Calculated properties

| Formula | Space group | Case | Theory | Cell volume per atom [Å3/atom] | lab value |
|---|---|---|---|---|---|
| zinc-blende aluminium antimonide | - | (110) in-plane biaxial strain of -1.5% | PBEsol | 28.8 | unstrained AlSb (F-43m): volume 28.86 Å³/atom (diffraction) |
| In5As3Sb2 | Imm2 | - | PET-MAD-S 1.6 (machine-learned potential) | 30.9 | - |
| LaAuO2 | R-3m | - | r2SCAN | 19.4 | - |
| AlHf4N4 | I4/m | P = 8 GPa | MACE-MPA-0 (machine-learned potential) | 11.9 | - |
| SrCa2MgO4 | Cmmm | - | MACE-MPA-0 (machine-learned potential) | 13.8 | - |
| Zn3Al5 | Cmmm | - | PET-OMAD-S (machine-learned potential) | 15.5 | - |
| Sc4In2O | I4/mmm | - | MACE-MPA-0 (machine-learned potential) | 20.4 | - |
| HgSnCl6 | R-3 | - | r²SCAN+D3(BJ) | 24.8 | - |